Al3MgSr (I-4m2, #119)
functional: SevenNet-0 (machine-learned potential)
V/N: 23.8 Å³ per atom

Sr2Ca3Ir2 (C2/m)
functional: DFT (PBEsol)
V/N: 28.1 Å³ per atom

Sn3W2S2Se8 (P3m1, #156)
functional: r²SCAN+rVV10
V/N: 23.5 Å³ per atom

ScRh4In3 (Pmmm), +3% uniaxial strain along [010]
functional: CHGNet 0.3.0 (machine-learned potential)
V/N: 17.2 Å³ per atom

Mo2WS2Se4 (Cm, #8), (001) in-plane biaxial strain of -3.6%
functional: r²SCAN+D3(BJ)
V/N: 18.7 Å³ per atom

chalcopyrite ZnGeAs2
functional: MACE-MPA-0 (machine-learned potential)
V/N: 23.5 Å³ per atom
experiment: volume = 22.40 Å³/atom (diffraction)

Cr3NbC4 (Fmm2, #42)
functional: PET-OMat-S (machine-learned potential)
V/N: 9.1 Å³ per atom

AuPbBi (P3m1), -1% biaxial strain in the (0001) plane
functional: DFT (r2SCAN)
V/N: 29.3 Å³ per atom

AlGa2N2P (P3m1, #156), P = 15 GPa
functional: PET-OMat-S (machine-learned potential)
V/N: 12.7 Å³ per atom

HgCo5 (Cmmm, #65)
functional: DFT (PBEsol)
V/N: 11.9 Å³ per atom

AgPdNb (I4mm, #107)
functional: WC
V/N: 16.2 Å³ per atom

MoW4Ta5 (P4/mmm, #123), uniaxially strained by -1.5% along [110]
functional: DFT (r2SCAN)
V/N: 16.7 Å³ per atom

IrCr5 (P4/mmm, #123), (100) in-plane biaxial strain of -2%
functional: DFT (r2SCAN)
remark: doubtful
V/N: 12.9 Å³ per atom

L12 Cu3Pt, uniaxially strained by +3% along [110]
functional: rVV10
V/N: 13.3 Å³ per atom

L12 GaFe3, uniaxially strained by +2% along [110]
functional: DFT (r2SCAN)
V/N: 12.1 Å³ per atom
experiment: unstrained GaFe3 (Pm-3m): volume = 12.45 Å³/atom (diffraction)

K2Li4SbAs (Pmm2), +2.25% biaxial strain in the (001) plane
functional: DFT (PBEsol)
V/N: 25.6 Å³ per atom

AgPbAsS4 (I-4, #82)
functional: DFT (r2SCAN)
remark: doubtful: two programs disagree under PBEsol
V/N: 29.0 Å³ per atom

HfSi (Cmmm)
functional: optB88-vdW
V/N: 18.0 Å³ per atom
experiment: HfSi (Pnma): volume = 16.97 Å³/atom (diffraction)

Ga2NSb (P3m1), at 5 GPa
functional: TPSS
V/N: 17.5 Å³ per atom

RaPtCl6 (R-3m), +1.5% biaxial strain in the (0001) plane
functional: PET-MAD-S 1.6 (machine-learned potential)
V/N: 28.0 Å³ per atom

RuMo3Nb4 (Pmmm, #47), (001) in-plane biaxial strain of -1%
functional: DFT (PBEsol)
V/N: 15.9 Å³ per atom

TiZnO3 (Pnma, #62)
functional: r²SCAN+SOC
V/N: 9.9 Å³ per atom

Sn4CuPd (P4/mmm, #123)
functional: DFT (PBEsol)
V/N: 22.0 Å³ per atom

In4RhLa2Ge2 (I4/mmm, #139)
functional: DFT (PBEsol)
V/N: 23.6 Å³ per atom